{"formula": "ordered Al1.25Ga0.75NAs", "sg": "Cm, #8", "xc": "hybrid DFT (HSE06)", "computed band gap [eV]": 0.0}
{"formula": "NaAg3HfTe4", "sg": "P-43m, #215", "case": "uniaxially strained by +2.4% along [001]", "xc": "DFT-PBEsol", "electron effective mass [electron masses]": 0.53}
{"formula": "SnMoS4", "case": "isolated sheet", "xc": "DFT (LDA)", "ionization energy [eV]": 6.1}
{"formula": "Na2HgMnCl6", "sg": "R3", "xc": "DFT (LDA)", "formation energy [eV per atom]": -1.3}
{"formula": "Cr", "sg": "Im-3m", "case": "+0.5% biaxial strain in the (001) plane", "xc": "OFR2", "volume [Å³ per atom]": 11, "lab value": "unstrained Cr (Im-3m): volume 11.99 Å³/atom (diffraction)"}
{"formula": "CeCuHf2N4", "sg": "Cmcm, #63", "case": "+1.6% biaxial strain parallel to (001)", "xc": "hybrid DFT (HSE06)", "computed band gap [eV]": 0.0}
{"formula": "CoNiSn6", "sg": "R-3, #148", "xc": "DFT-PBEsol", "density [g/cm³]": 7.766, "mean distance to the nearest neighbour [Å]": 2.494, "lattice constant a [Å]": 5.946, "lattice constant c [Å]": 17.39, "mean distance from the Ni site to its 6 nearest neighbours [Å]": 2.521}
{"formula": "Fe6PtPd", "sg": "C2/m, #12", "case": "P4/mmm configuration", "xc": "MACE-MPA-0 (machine-learned potential)", "volume [Å³ per atom]": 13}
{"formula": "Tl2WBr6", "sg": "Fm-3m, #225", "case": "-1% biaxial strain parallel to (111)", "xc": "r2SCAN+SOC", "computed band gap [eV]": 0.0}
{"formula": "Tl2GeClBr3", "sg": "Immm, #71", "xc": "GAM", "hole mass (harmonic mean over directions) [m_e]": 0.235, "median energy of the optical transitions [eV]": 4.529}
{"formula": "chalcopyrite zinc germanium diarsenide", "xc": "DFT (r2SCAN)", "volume [Å³ per atom]": 23, "lab value": "volume 22.40 Å³/atom (diffraction)"}
{"formula": "TiCo2Al2", "sg": "R3m, #160", "case": "uniaxially strained by -2% along [0001]", "xc": "DFT (r2SCAN)", "magnetic moment [μB per atom]": 0.4}
{"formula": "Pb4SSe2Te", "sg": "C2/m", "case": "+0.75% biaxial strain in the (001) plane", "xc": "DFT (r2SCAN)", "remark": "doubtful", "electron effective mass [electron masses]": 0.16}
{"formula": "BN", "sg": "Fmm2", "xc": "N12-SX", "computed smallest direct gap [eV]": 6.008, "hole mass (harmonic mean over directions) [m_e]": 0.903, "lab value": "BN (hexagonal (layered), P63/mmc): smallest direct gap 6.42 eV (film, 300 K, photocurrent excitation spectroscopy)"}
{"formula": "Cd3PbS2Te2", "sg": "Pm, #6", "xc": "hybrid DFT (HSE06)", "formation energy [eV per atom]": -0.5}
{"formula": "iodine(III) fluoride", "sg": "P-1, #2", "xc": "HSE06+D3", "electron effective mass [electron masses]": 1.95}
{"formula": "Cu2Bi2O2SSe", "sg": "P4mm", "xc": "r2SCAN+D4", "hole mass (harmonic mean over directions) [m_e]": 0.650}
{"formula": "TiRh2Al5", "sg": "Cm, #8", "case": "uniaxially strained by +0.8% along [001]", "xc": "DFT (r2SCAN)", "lattice constant a [Å]": 18.29, "lattice constant b [Å]": 2.941, "lattice constant c [Å]": 4.421, "density [g/cm³]": 5.431, "mean distance to the nearest neighbour [Å]": 2.553, "shortest distance from Ti to its first shell of neighbours [Å]": 2.689}
{"formula": "CdHg3Zn4Se8", "sg": "P3m1", "xc": "PET-OMAD-S (machine-learned potential)", "formation energy [eV per atom]": -0.5}
{"formula": "C8H9NS", "sg": "P-1, #2", "xc": "evGW0@r2SCAN", "computed smallest direct gap [eV]": 4.778}
{"formula": "TiSnPtTe6", "sg": "Cm", "case": "-2.4% biaxial strain in the (010) plane", "xc": "r2SCAN+rVV10", "longest distance from Sn to its first shell of neighbours [Å]": 2.930, "strain normal to the (010) plane [%]": 1.133}
{"formula": "PdIr3GeSi3", "sg": "R3", "xc": "DFT-PBEsol", "formation energy [eV per atom]": -0.5}
{"formula": "Y6WS12", "sg": "R-3", "case": "-2.4% biaxial strain in the (0001) plane", "xc": "MACE-MPA-0 (machine-learned potential)", "volume [Å³ per atom]": 23}
{"formula": "NbAu2", "sg": "P6/mmm, #191", "case": "-4.5% biaxial strain parallel to (11-20)", "xc": "vdW-DF3-opt2", "remark": "doubtful", "mean Fermi velocity [10⁵ m/s]": 5.405}
{"formula": "CaNi2O3", "sg": "Immm, #71", "xc": "PET-OMat-S (machine-learned potential)", "shear modulus (Hill average) [GPa]": 84.24, "Young's modulus (Hill average) [GPa]": 212.3, "highest zone-centre vibration of the computed cell [cm⁻¹]": 551.5, "Poisson's ratio (Hill average)": 0.260, "longitudinal speed of sound in a polycrystal [km/s]": 7.045, "transverse speed of sound in a polycrystal [km/s]": 4.012}
{"formula": "Rh7Al", "sg": "Fm-3m", "xc": "DFT (r2SCAN)", "lattice constant a [Å]": 7.596, "density [g/cm³]": 11.33, "mean distance to the nearest neighbour [Å]": 2.686, "shortest distance from Rh to its first shell of neighbours [Å]": 2.686, "longest distance from Rh to its first shell of neighbours [Å]": 2.686}
{"formula": "TlSiTe3", "sg": "C2/m, #12", "xc": "DFT (r2SCAN)", "density of states within about 0.2 eV of the Fermi level [states/eV per atom]": 0.291}
{"formula": "FeRhAl2", "sg": "P4/mmm", "xc": "DFT (r2SCAN)", "elastic constant C12 [GPa]": 174.0, "elastic constant C13 [GPa]": 134.7, "elastic constant C33 [GPa]": 341.3, "elastic constant C44 [GPa]": 132.8, "largest spin moment on one atom [μB]": 0.402, "Poisson's ratio (Hill average)": 0.275}
{"formula": "PtCu5Al4", "sg": "P3m1, #156", "xc": "DFT (r2SCAN)", "computed band gap [eV]": 0.0}
{"formula": "Ni6GaAl5", "sg": "Cmmm, #65", "xc": "AM05", "density of states within about 0.4 eV of the Fermi level [states/eV per atom]": 0.443}
{"formula": "zinc-blende CdS", "sg": "F-43m", "case": "+3% uniaxial strain along [110], other dimensions held", "xc": "mTASK", "electron effective mass [electron masses]": 0.22, "lab value": "unstrained CdS (P63mc): electron mass 0.2 m_e (at Γ)"}
{"formula": "cubic double perovskite strontium aluminum tantalate", "xc": "DFT-PBEsol", "energy relative to the P4/mmm (form 1) structure [meV/atom]": -45.46}